r²SCAN+rVV10 gives SrTa2Cl12 [I-42d] a density of 3.54 g/cm³, an energy above competing phases of 1 meV/atom and a cohesive energy of 4.20 eV/atom. r²SCAN, from the Fermi surface predicts that SrLaNi3As3O [P4/nmm] has a mean plasma frequency of 3.86 eV. r²SCAN+rVV10 predicts that Bi4Pt4Li5 [P-43m] has a width of the hyperbolic range of photon energy of 0.00 eV, a chroma C* of 37, a lightness L* of 81, a redness a* of 5, a yellowness b* of 36 and a least plasma energy over polarisations of 6.04 eV. HSE06 gives Ag2BiI5 [I4/m] a calculated least direct gap of 1.43 eV. Experimentally, Ag2BiI5 (trigonal rudorffite, R-3m) has a smallest direct gap of 1.9 eV (film, UV-Vis absorption). r2SCAN predicts that HgAg2I4 [P-42m] has a formation energy of -0.3 eV per atom. r²SCAN+rVV10 predicts that RhInTe2 [P-3m1] has a formation energy of -0.3 eV per atom. r²SCAN with spin-orbit coupling predicts that PdSbPo [R3] has a mean spin splitting at the Fermi level in r2SCAN of 108 meV. G₀W₀@r²SCAN predicts that monoclinic LaTaO4 [P21/c] (start: r²SCAN) has a least direct gap by G0W0 from r2SCAN of 5.60 eV and an excess of the least direct gap over the band gap by G0W0 from r2SCAN of 0.13 eV. r²SCAN with independent particles and HSE06's gap, where absorption reaches 1 per μm gives GaYS2 [R3m] (remark: by direct transitions alone, 1.10 eV above the indirect gap) a photon energy at which absorption reaches 1 per μm of 2.90 eV. r²SCAN+D4 gives Si6IBr2 [C2/m] a calculated band gap of 1.1 eV. r2SCAN predicts that InCa3H [Pm-3m] has a density of 3.17 g/cm³, an energy above competing phases of 64 meV/atom, a cohesive energy of 2.64 eV/atom and a states at Fermi level of 0.48 per eV per atom. r2SCAN gives B3 BeS a lattice thermal conductivity in its best direction at 300 K by the Boltzmann equation in r2SCAN of 150.10 W/(m K), a free path beyond which half of the heat is carried at 300 K by the Boltzmann equation in r2SCAN of 154.0 nm, a mean lattice thermal conductivity with one isotope of each element at 300 K by the Boltzmann equation in r2SCAN of 162.73 W/(m K), a share of the heat-carrying phonons' scattering that is by four-phonon collisions at 300 K by the Boltzmann equation in r2SCAN of 5 %, a lattice thermal conductivity along a at 300 K by the Boltzmann equation in r2SCAN of 150.10 W/(m K) and a lattice thermal conductivity along b at 300 K by the Boltzmann equation in r2SCAN of 150.10 W/(m K).